{"compound": "ordered Ba0.5Sr0.5TiO3", "space_group": "P4/mmm", "system": "+1.5% uniaxial strain along [001], other dimensions held", "method": "PBE", "mean distance to the nearest neighbour [Å]": 2.157, "shortest distance from Ba to its first shell of neighbours [Å]": 2.816, "longest distance from Ba to its first shell of neighbours [Å]": 2.881}
{"compound": "PdSi", "space_group": "P213", "method": "PET-OMAD-S (machine-learned potential)", "longitudinal speed of sound in a polycrystal [km/s]": 5.197, "transverse speed of sound in a polycrystal [km/s]": 2.094, "elastic Debye temperature [K]": 293.5}
{"compound": "Si2N2O", "space_group": "Cmc21", "method": "PBE", "hole mass (harmonic mean over directions) [m_e]": 2.348}
{"compound": "SnGe", "space_group": "I-4m2", "system": "+1.6% biaxial strain in the (001) plane", "method": "GFN1-xTB (tight binding)", "volume [Å³ per atom]": 28.8}
{"compound": "L12 Pt3Zn", "space_group": "Pm-3m", "method": "TPSS", "density of states within about 0.2 eV of the Fermi level [states/eV per atom]": 0.910}
{"compound": "fluorite TiO2", "space_group": "Fm-3m", "method": "r2SCAN", "density [g/cm³]": 4.789, "mean distance to the nearest neighbour [Å]": 2.080, "lattice constant a [Å]": 4.803, "mean distance from the Ti site to its 8 nearest neighbours [Å]": 2.080, "lab value": "TiO2 (phase not stated): density 4.26 g/cm³"}
{"compound": "Pb2ZrTiO6", "space_group": "Pmm2", "method": "RPBE", "computed smallest direct gap [eV]": 2.401}
{"compound": "rhombohedral Bi2Se3", "space_group": "R-3m", "method": "MACE-MPA-0+D3(BJ) (machine-learned potential)", "volume [Å³ per atom]": 28.3, "lab value": "volume 28.38 Å³/atom (diffraction)"}
{"compound": "open-framework Si (Si24)", "system": "-2.4% uniaxial strain along [010]", "method": "SCC-DFTB (tight binding)", "mean electron effective mass [electron masses]": 0.39, "lab value": "unstrained Si (phase not stated): electron mass 0.19 m_e (smallest effective mass)"}
{"compound": "Sr3ZrTi2O9", "space_group": "P4/mmm", "method": "MACE-MPA-0 (machine-learned potential)", "lowest optical phonon at the zone centre (negative if imaginary) [cm⁻¹]": -212.5}
{"compound": "NaYF4", "space_group": "R-3m", "system": "at 7.5 GPa", "method": "LDA", "change in volume [%]": -9.033}
{"compound": "Li2TaNbO6", "space_group": "C2", "method": "r2SCAN", "mean electron effective mass [electron masses]": 1.82}
{"compound": "WSTe", "space_group": "P-6m2", "system": "+1% uniaxial strain along [1-100]", "method": "PET-OMat-S+D3(BJ) (machine-learned potential)", "energy relative to the unstrained cell [meV/atom]": 1.161, "uniaxial stress, positive in tension [GPa]": 1.724}
{"compound": "HfS2", "system": "sheet, +2.25% biaxial strain in its plane", "method": "PBEsol", "mean distance to the nearest neighbour [Å]": 2.550, "height between the outermost atoms [Å]": 2.824, "shortest distance from Hf to its first shell of neighbours [Å]": 2.550, "longest distance from Hf to its first shell of neighbours [Å]": 2.550}
{"compound": "delta-TaN", "method": "LDA", "remark": "doubtful", "density of states within about 0.2 eV of the Fermi level [states/eV per atom]": 0.354}
{"compound": "Sn2PtTe3S2Se", "space_group": "P3m1", "method": "PBE+D3(BJ)", "density of states at the Fermi level [states/eV per atom]": 0.321}